DFT results

crystal, space group, theory, remark, result, lab value
rhodochrosite (manganous carbonate), No. 167, r2SCAN meta-GGA, -, "Hill shear modulus 47.49 GPa; Hill Young's modulus E_H 124.9 GPa; largest on-site spin moment 4.259 Bohr magnetons; Poisson's ratio (Voigt–Reuss–Hill average) 0.315; speed of sound (longitudinal, polycrystalline) 6.851 km/s", "ordered moment = 5 μB (calcite, for Mn)"
TaWCr2N2, P4mm, PET-OMat-S (machine-learned potential), -, Hill shear modulus 146.8 GPa; Hill Young's modulus E_H 379.5 GPa; C11 509.1 GPa; C12 334.5 GPa; C13 143.0 GPa; C33 513.9 GPa, -
ilmenite sodium metaantimonate, -, DFT (PBEsol), -, Hill shear modulus 37.42 GPa; Hill Young's modulus E_H 96.84 GPa; C11 206.7 GPa; C12 94.01 GPa; C13 26.96 GPa, -
ordered InAs0.75P0.25, No. 215, DFT (PBEsol), -, Hill shear modulus 27.39 GPa; Hill Young's modulus E_H 71.05 GPa; C11 82.13 GPa; C12 46.42 GPa; C44 36.49 GPa; Poisson's ratio (Voigt–Reuss–Hill average) 0.297, -
TiMoCN, No. 160, MACE-MPA-0 (machine-learned potential), -, Hill shear modulus 102.2 GPa; Hill Young's modulus E_H 270.2 GPa; C11 425.4 GPa; C12 225.9 GPa; C13 160.7 GPa; C33 356.0 GPa, -
cubic perovskite potassium metaniobate, -, MACE-MPA-0 (machine-learned potential), -, Hill shear modulus 101.3 GPa; Hill Young's modulus E_H 250.7 GPa; C11 336.6 GPa; C12 70.38 GPa; C44 84.28 GPa; Poisson's ratio (Voigt–Reuss–Hill average) 0.237, "C11 = 255 GPa (cubic perovskite), C12 = 80 GPa (cubic perovskite), C44 = 90 GPa (cubic perovskite)"
AuPdIn8, No. 21, MACE-MPA-0 (machine-learned potential), -, "Hill shear modulus 6.78 GPa; Hill Young's modulus E_H 19.32 GPa; Poisson's ratio (Voigt–Reuss–Hill average) 0.424; speed of sound (longitudinal, polycrystalline) 2.523 km/s; aggregate shear-wave velocity V_S 0.915 km/s; elastic-constant Debye temperature T_D 105.8 K", -
CsRbPdIBr5, Imm2, rev-vdW-DF2, -, "Hill shear modulus 7.18 GPa; Hill Young's modulus E_H 18.52 GPa; Poisson's ratio (Voigt–Reuss–Hill average) 0.289; speed of sound (longitudinal, polycrystalline) 2.289 km/s; aggregate shear-wave velocity V_S 1.246 km/s; elastic-constant Debye temperature T_D 127.8 K", -
indium monophosphide, -, GFN1-xTB (tight binding), -, Hill shear modulus 26.08 GPa; Hill Young's modulus E_H 69.37 GPa; C11 91.43 GPa; C12 56.20 GPa; C44 33.94 GPa, "shear modulus = 34 GPa, Young's modulus = 89 GPa, C11 = 102.2 GPa (single crystal, 298 K), C12 = 56.1 GPa, C44 = 46 GPa"
Ru2Co3Ni3, No. 99, SevenNet-0 (machine-learned potential), -, Hill shear modulus 61.99 GPa; Hill Young's modulus E_H 170.5 GPa; C11 273.7 GPa; C12 203.6 GPa; C13 201.1 GPa; C33 288.9 GPa, -
rorisite (CaFCl), P4/nmm, DFT (PBEsol), -, Hill shear modulus 29.84 GPa; Hill Young's modulus E_H 76.76 GPa; C11 107.1 GPa; C12 36.47 GPa; C13 46.64 GPa, -
ordered Cd0.5Hg0.5Se0.5Te0.5, No. 156, PET-OMat-S (machine-learned potential), -, Hill shear modulus 12.98 GPa; Hill Young's modulus E_H 34.89 GPa; C11 54.61 GPa; C12 30.76 GPa; C13 24.71 GPa; C33 66.61 GPa, -
TiTaRu2Si4, No. 10, PET-OMat-S (machine-learned potential), -, Hill shear modulus 89.91 GPa; Hill Young's modulus E_H 230.2 GPa, -
FePtNi2, No. 25, SevenNet-l3i5 (machine-learned potential), -, "Hill shear modulus 72.18 GPa; Hill Young's modulus E_H 191.3 GPa; Poisson's ratio (Voigt–Reuss–Hill average) 0.325; speed of sound (longitudinal, polycrystalline) 4.766 km/s; aggregate shear-wave velocity V_S 2.426 km/s; elastic-constant Debye temperature T_D 349.1 K", -
tetragonal lead(II) titanate, No. 99, PBE+U, -, Hill shear modulus 37.85 GPa; Hill Young's modulus E_H 93.85 GPa; C11 178.4 GPa; C12 81.43 GPa; C13 46.69 GPa, "Young's modulus = 81 GPa (298 K), C11 = 235 GPa (perovskite, 300 K, Brillouin scattering), C12 = 101 GPa (Brillouin scattering), C13 = 77 GPa (single crystal, Brillouin scattering)"
HgSiSb2, No. 160, PET-OMAD-S (machine-learned potential), -, Hill shear modulus 8.22 GPa; Hill Young's modulus E_H 23.30 GPa; C11 55.59 GPa; C12 47.73 GPa; C13 35.41 GPa; C33 76.87 GPa, -
carbon, No. 227, DFT-LDA, -, Hill shear modulus 539.4 GPa; Hill Young's modulus E_H 1167 GPa; energy relative to the P63/mmc phase -11.60 meV per atom; Poisson's ratio (Voigt–Reuss–Hill average) 0.082; Vickers hardness (empirical model) 81.45 GPa, "shear modulus = 533.4 GPa (diamond, isotropic average), Young's modulus = 1140 GPa (single crystal, GHz ultrasonic interferometry), Poisson's ratio = 0.07 (diamond, CVD), Knoop hardness = 7000 kgf/mm² (diamond, natural)"
In2GaAl3N6, No. 8, PET-OMat-S (machine-learned potential), -, "Hill shear modulus 88.58 GPa; Hill Young's modulus E_H 224.0 GPa; Poisson's ratio (Voigt–Reuss–Hill average) 0.265; Vickers hardness (empirical model) 13.38 GPa; speed of sound (longitudinal, polycrystalline) 7.325 km/s; aggregate shear-wave velocity V_S 4.144 km/s", -
Cd4GeSiO8, I-4, MACE-MPA-0 (machine-learned potential), -, Hill shear modulus 15.53 GPa; Hill Young's modulus E_H 43.92 GPa; C11 107.7 GPa; C12 77.52 GPa; C13 71.38 GPa; C33 110.7 GPa, -
Ti5HfCN5, No. 156, GFN1-xTB (tight binding), -, Hill shear modulus 112.1 GPa; Hill Young's modulus E_H 288.4 GPa; C11 380.7 GPa; C12 157.6 GPa; C13 144.0 GPa; C33 371.5 GPa, -
YSc2InAs4, No. 139, PET-MAD-S 1.6 (machine-learned potential), -, Hill shear modulus 39.77 GPa; Hill Young's modulus E_H 101.6 GPa; C11 166.4 GPa; C12 33.58 GPa; C13 36.08 GPa; C33 142.4 GPa, -
KLaZr2O6, P4/mmm, DFT (PBEsol), -, Hill shear modulus 86.53 GPa; Hill Young's modulus E_H 221.4 GPa; C11 311.2 GPa; C12 69.27 GPa; C13 100.2 GPa, -
TaVN2, No. 187, PET-OMat-S (machine-learned potential), -, Hill shear modulus 224.0 GPa; Hill Young's modulus E_H 545.3 GPa; C11 617.7 GPa; C12 161.3 GPa; C13 139.6 GPa; C33 788.0 GPa, -
Rb4WS4, No. 215, PET-OMat-S (machine-learned potential), -, Hill shear modulus 6.02 GPa; Hill Young's modulus E_H 15.07 GPa; C11 17.54 GPa; C12 6.40 GPa; C44 6.34 GPa; Poisson's ratio (Voigt–Reuss–Hill average) 0.252, -
Co7Sn4, No. 187, PET-OMat-S (machine-learned potential), -, Hill shear modulus 43.89 GPa; Hill Young's modulus E_H 118.3 GPa; C11 212.0 GPa; C12 121.5 GPa; C13 65.82 GPa; C33 237.3 GPa, -
ordered YGa0.5Al0.5O3, No. 146, SevenNet-0+D3(BJ) (machine-learned potential), -, Hill shear modulus 78.61 GPa; Hill Young's modulus E_H 200.3 GPa; C11 318.3 GPa; C12 154.6 GPa; C13 81.22 GPa; C33 166.2 GPa, -
Ga5AlN6, Cm, PET-OMAD-S (machine-learned potential), -, "Hill shear modulus 103.4 GPa; Hill Young's modulus E_H 261.4 GPa; Poisson's ratio (Voigt–Reuss–Hill average) 0.265; Vickers hardness (empirical model) 15.61 GPa; speed of sound (longitudinal, polycrystalline) 7.549 km/s; aggregate shear-wave velocity V_S 4.271 km/s", -
SiO2, P6222, rev-vdW-DF2, -, "Hill shear modulus 48.75 GPa; Hill Young's modulus E_H 130.0 GPa; energy relative to the P3121 phase 33.38 meV per atom; Poisson's ratio (Voigt–Reuss–Hill average) 0.333; speed of sound (longitudinal, polycrystalline) 8.999 km/s", "shear modulus = 41.5 GPa (high quartz, high-temperature phase), Young's modulus = 99.1 GPa (beta quartz), Poisson's ratio = 0.194 (beta quartz), longitudinal speed of sound = 6.964 km/s (β-quartz, single crystal, 1000 K, Hill average from single-crystal constants, resonance)"
SiGe, Imm2, DFT (PBE), -, Hill shear modulus 55.01 GPa; Hill Young's modulus E_H 132.5 GPa, -
ordered Ba0.5Ca0.5SnO3, No. 123, rigid-ion Morse (force field), -, Hill shear modulus 89.58 GPa; Hill Young's modulus E_H 225.5 GPa; C11 283.0 GPa; C12 96.57 GPa; C13 89.28 GPa; C33 286.3 GPa, -
TaNb, Cmmm, SevenNet-l3i5 (machine-learned potential), -, "Hill shear modulus 13.97 GPa; Hill Young's modulus E_H 40.89 GPa; Poisson's ratio (Voigt–Reuss–Hill average) 0.463; speed of sound (longitudinal, polycrystalline) 4.046 km/s; aggregate shear-wave velocity V_S 1.061 km/s; elastic-constant Debye temperature T_D 136.8 K", "TaNb (alloy, Im-3m): Debye temperature = 260 K (calorimetric, low-temperature specific heat)"
GePbCSn, Pmm2, SevenNet-0 (machine-learned potential), doubtful: it relaxed to a cell whose proportions differ from the given one's by over 8%, "Hill shear modulus 14.57 GPa; Hill Young's modulus E_H 40.22 GPa; Poisson's ratio (Voigt–Reuss–Hill average) 0.381; speed of sound (longitudinal, polycrystalline) 3.273 km/s; aggregate shear-wave velocity V_S 1.438 km/s; elastic-constant Debye temperature T_D 167.1 K", -